Computed values

| formula | space group | system | lab value | functional | result |
|---|---|---|---|---|---|
| Ba5Nb4O15 | P-3m1 | Zr substituting for Nb (3-fold site), 1 in 4 | undoped Ba5Nb4O15 (P-3m1): band gap = 3.59 eV (powder, UV-vis diffuse reflectance) | HSE06 hybrid DFT | theoretical largest Eg near the Fermi energy 3.239 eV; theoretical gap between the highest occupied and lowest unoccupied levels 0.000 eV; net spin magnetization integrated over the cell 1 μ_B; largest local spin magnetic moment μ_spin 0.320 μ_B |
| CuAlF6 | R-3, #148 | (11-20) surface plane, 4.8 Å film | - | LDA+U | total magnetic moment per atom 0.0 μB per atom |
| Zr6IrCu5 | Cmmm, #65 | - | - | HISS | electronic DOS in a window of about ±0.4 eV centered on the Fermi energy 0.734 states/eV per atom |
| Mg2Rh3In | P4/mmm, #123 | (110) surface plane, 4.4 Å film | - | r2SCAN meta-GGA | E_vac − EF 4.2 eV |
| Ta2WSnS8 | P1, #1 | - | - | rVV10 | electronic DOS in a window of about ±0.4 eV centered on the Fermi energy 0.381 states/eV per atom |
| FeSi2 | P4/mmm, #123 | (001) surface plane, 15.3 Å film | FeSi2 (Cmce): work function = 4.7 eV (film, ultraviolet photoelectron spectroscopy) | r2SCAN meta-GGA | E_vac − EF 5.6 eV |
| InGa2P2Sb | Cm, #8 | (010) surface plane, 4.1 Å film | - | PBEsol+D3 | ionization potential 5.3 eV |
| Sc3Zn2Ga | P4/mmm, #123 | - | - | r2SCAN+D3(BJ)+SOC | electronic DOS in a window of about ±0.4 eV centered on the Fermi energy 0.642 states/eV per atom |